{"compound": "Li8Cd4InSn2SbTe16", "space_group": "Pm", "method": "r2SCAN", "mean atomic volume [Å³ per atom]": 33.4}
{"compound": "Li5AuO4", "space_group": "C2/m", "method": "r2SCAN", "mean atomic volume [Å³ per atom]": 10.2}
{"compound": "PbPd3O4", "space_group": "Imma", "method": "HSEsol", "mean atomic volume [Å³ per atom]": 13.2}
{"compound": "CdIn2GeN4", "space_group": "Pmn21", "method": "r2SCAN+rVV10", "mean atomic volume [Å³ per atom]": 14.2}
{"compound": "rhombohedral cadmium titanate", "method": "r2SCAN+U+rVV10", "mean atomic volume [Å³ per atom]": 11.7, "experimental value": "volume 11.85 Å³/atom (diffraction)"}
{"compound": "Ba3In2O6", "space_group": "I4/mmm", "method": "HSE06", "mean atomic volume [Å³ per atom]": 17.3, "experimental value": "volume 17.33 Å³/atom (diffraction)"}
{"compound": "Zn3SeO4F4", "space_group": "P2/m", "method": "r2SCAN+rVV10", "mean atomic volume [Å³ per atom]": 10.7}
{"compound": "LuAP perovskite", "method": "PBEsol", "mean atomic volume [Å³ per atom]": 9.9}
{"compound": "Co2FeGa", "space_group": "Fm-3m", "method": "r2SCAN", "mean atomic volume [Å³ per atom]": 11.4, "experimental value": "volume 11.80 Å³/atom (diffraction)"}
{"compound": "ScReO5", "space_group": "Pnma", "method": "r2SCAN", "mean atomic volume [Å³ per atom]": 19.7}
{"compound": "CsCu5O3", "space_group": "R-3m", "method": "r2SCAN+U+rVV10", "mean atomic volume [Å³ per atom]": 20.8}
{"compound": "Ir3GaAs2", "space_group": "Pnma", "method": "r2SCAN", "mean atomic volume [Å³ per atom]": 15.7}